Computed values

Formula	Space group	System	Functional	Result	experiment
orthorhombic Co1 Ni1 Si4	No. 59	gallium on the silicon site (10-fold site), 1/16 substitution	DFT (PBEsol)	lattice constant a 3.789 Å; lattice constant b 5.359 Å; lattice constant c 7.549 Å; mean distance from the doped site to its 10 nearest neighbours 2.552 Å; change in volume per atom 1.017 %	-
Cs2PdF6	Fm-3m	-	DFT (PBEsol)	lattice constant a 8.959 Å; density 4.492 g/cm³; mean distance to the nearest neighbour 2.207 Å; mean distance from Cs to its 12 nearest neighbours 3.183 Å	a = 9.01 Å (cubic)
PbSiC2	P-4m2	-	DFT (PBEsol)	lattice constant a 3.359 Å; lattice constant c 4.852 Å; density 7.864 g/cm³; mean distance to the nearest neighbour 2.007 Å; mean distance from C to its 4 nearest neighbours 2.083 Å	-
kesterite CZTSe	No. 82	silicon on the tin site, 1/4 substitution	DFT (PBEsol)	lattice constant a 5.634 Å; lattice constant c 11.21 Å; mean distance from the doped site to its 4 nearest neighbours 2.342 Å; change in volume per atom -2.177 %	-
trigonal Al2 C1 S1	No. 156	gallium on the aluminum site (4-fold site), 1/18 substitution	DFT (PBEsol)	lattice constant a 3.439 Å; lattice constant c 6.033 Å; change in volume per atom 0.221 %	-
Li3NbS4	P-43m	-	DFT (r2SCAN)	lattice constant a 6.054 Å	-
hexagonal C1 N1 Nb1 Ti1	No. 187	manganese on the titanium site (next to 5 N), Mn doping level: 11.1%	DFT (r2SCAN)	lattice constant a 3.620 Å; lattice constant c 12.94 Å; mean distance from the doped site to its 5 nearest neighbours 2.149 Å; change in volume per atom 0.168 %	-
monoclinic Au3 Ga8 Sc3	No. 12	-	DFT (PBE)	lattice constant a 12.96 Å; lattice constant b 9.971 Å; lattice constant c 4.178 Å	-
rhombohedral B1 In1 P2	No. 160	aluminum on the indium site, 1/7 substitution	DFT (PBEsol)	lattice constant a 3.609 Å; lattice constant c 18.66 Å; mean distance from the doped site to its 4 nearest neighbours 2.306 Å; change in volume per atom -1.826 %	-
carbon	-	substitutional fluorine in a sheet, 1/32 substitution	DFT (PBE)	lattice constant a 2.430 Å; height between the outermost atoms 2.026 Å; change in area per atom -2.134 %	-
NbMoCN	P3m1	B substituting for C, 1 in 9	DFT (PBEsol)	lattice constant a 2.910 Å; lattice constant c 5.752 Å; mean distance from the doped site to its 6 nearest neighbours 2.241 Å; change in volume per atom 0.602 %	-
Tl3VSe4	I-43m	As substituting for Se, 6.25% As	DFT (PBEsol)	lattice constant a 7.633 Å; mean distance from the doped site to its nearest neighbour 2.363 Å; change in volume per atom -1.037 %	-
monoclinic Hf1 Se2 Te2 Zr1	No. 6	-	PBE+D3(BJ)	lattice constant a 6.362 Å; lattice constant b 3.799 Å; lattice constant c 6.578 Å; density 7.133 g/cm³; mean distance to the nearest neighbour 2.734 Å; β of the conventional cell 90.02 °	-
SnGeTe2	Pm	-	DFT (PBE)	lattice constant a 4.520 Å; lattice constant b 4.367 Å; lattice constant c 6.307 Å; density 5.960 g/cm³; mean distance to the nearest neighbour 2.907 Å; mean distance from Te to its 6 nearest neighbours 3.158 Å	-
In3PAsSb	Cm	-	DFT (PBEsol)	lattice constant a 14.45 Å; lattice constant b 4.355 Å; lattice constant c 6.156 Å	-
Pb2SSe	P4/mmm	I substituting for Se, 10% I	DFT (PBEsol)	lattice constant a 4.268 Å; lattice constant c 6.047 Å; mean distance from the doped site to its 6 nearest neighbours 3.211 Å; change in volume per atom 1.650 %	-
hexagonal Ga4 Ti5	No. 193	-	DFT (PBEsol)	lattice constant a 7.778 Å; lattice constant c 5.331 Å	a = 7.861, c = 5.452 Å (Ga4 Ti5 type)
Sn3Ge3N8	C2	Al substituting for Ge (site 1 of 2), 1 in 6	DFT (r2SCAN)	lattice constant a 10.03 Å; lattice constant b 7.167 Å; lattice constant c 7.034 Å; mean distance from the doped site to its 4 nearest neighbours 1.869 Å; change in volume per atom 0.324 %	-
hexagonal Al1 O4 Rb1 Si1	No. 173	-	DFT (PBE)	lattice constant a 5.336 Å; lattice constant c 8.905 Å	-
Hf1 S2 Se2 Sn1	-	sheet	DFT (PBEsol)	lattice constant a 3.667 Å; lattice constant b 6.509 Å; mean distance to the nearest neighbour 2.597 Å; height between the outermost atoms 3.224 Å; mean distance from Hf to its 6 nearest neighbours 2.595 Å; mean distance from Sn to its 6 nearest neighbours 2.658 Å	-
trigonal ordered ReS1.5Se0.5	No. 156	-	PBE+D3(BJ)	lattice constant a 3.129 Å; lattice constant c 12.24 Å; density 8.764 g/cm³; mean distance to the nearest neighbour 2.415 Å; mean distance from Re to its 6 nearest neighbours 2.435 Å	-
trigonal Al1 B1 N2	No. 156	-	DFT (PBEsol)	lattice constant a 2.851 Å; lattice constant c 4.669 Å; density 3.326 g/cm³; mean distance to the nearest neighbour 1.641 Å; mean distance from B to its 4 nearest neighbours 1.676 Å	-
orthorhombic As1 Ga3 Sb2	No. 36	silicon on the gallium site (site 2 of 3), Si doping level: 4.17%	DFT (PBEsol)	lattice constant a 4.216 Å; lattice constant b 21.89 Å; lattice constant c 6.899 Å; mean distance from the doped site to its 4 nearest neighbours 2.556 Å; change in volume per atom 0.289 %	-
tetragonal ordered Hf0.8Zr0.2N	No. 87	chlorine on the nitrogen site (next to 5 Hf and 1 Zr), Cl doping level: 20%	DFT (r2SCAN)	lattice constant a 7.438 Å; lattice constant c 4.634 Å; mean distance from the doped site to its 6 nearest neighbours 2.522 Å; change in volume per atom 10.49 %	-
gamma-gallium(II) selenide	-	-	PBE+D3(BJ)	lattice constant a 3.780 Å; lattice constant c 23.80 Å	a = 3.75, c = 24 Å (3-layer polytype)
hexagonal S2 Se2 Ta1 W1	No. 187	arsenic on the sulfur site, As doping level: 12.5%	PBE+D3(BJ)	lattice constant a 3.295 Å; lattice constant c 12.34 Å; mean distance from the doped site to its 3 nearest neighbours 2.597 Å; change in volume per atom 0.321 %	-
monoclinic scandia	-	nitrogen on the oxygen site (site 2 of 5), 1/18 substitution	DFT (PBE)	lattice constant a 13.44 Å; lattice constant b 3.208 Å; lattice constant c 8.049 Å; mean distance from the doped site to its 4 nearest neighbours 2.254 Å; change in volume per atom 0.702 %	-
trigonal Bi3 Se2 Te1	No. 156	chlorine on the selenium site (site 1 of 4), Cl doping level: 8.33%	rev-vdW-DF2	lattice constant a 4.337 Å; lattice constant c 23.27 Å; mean distance from the doped site to its 3 nearest neighbours 3.010 Å; change in volume per atom 0.453 %	-
InVO4	Cmcm	-	DFT (PBE)	lattice constant a 5.799 Å; lattice constant b 8.703 Å; lattice constant c 6.747 Å; density 4.482 g/cm³; mean distance to the nearest neighbour 1.795 Å; mean distance from V to its 4 nearest neighbours 1.733 Å	a = 5.765, b = 8.542, c = 6.592 Å (diffraction, on the paper's own axes); InVO4 (phase not stated): density 4.61 g/cm³ (crystalline phase)
monoclinic ordered Ga0.5Al1.5O3	No. 6	-	DFT (PBEsol)	lattice constant a 5.294 Å; lattice constant b 3.056 Å; lattice constant c 6.102 Å	-
tetragonal silicon	No. 141	ε_biaxial = +1%, strain plane (001)	DFT (PBE)	lattice constant a 3.905 Å; lattice constant c 5.427 Å	-
CSi7	Pmm2	In substituting for C, 1 in 4	DFT (r2SCAN)	lattice constant a 3.725 Å; lattice constant b 7.468 Å; lattice constant c 5.237 Å; mean distance from the doped site to its 4 nearest neighbours 2.541 Å; change in volume per atom 5.300 %	-